DFT results

Experiment gives unstrained In2SrO4 (Pnma) a volume of 13.10 Å³/atom (diffraction). According to DFT-PBEsol, In$_2$SrO$_4$ in Ama2 (under biaxial strain of +0.75% in the (001) plane) has an atomic volume of 18 Å³ per atom.